| compound | symmetry | functional | V/N [Å^3/atom] | measured |
|---|---|---|---|---|
| AgCuSi | P6$_{3}$/mmc, hexagonal | PET-MAD-S 1.6 (machine-learned potential) | 14.5 | - |
| iridium oxide | P4$_{2}$/mnm, tetragonal | DFT-PBEsol | 10.6 | volume = 10.68 Å³/atom (diffraction) |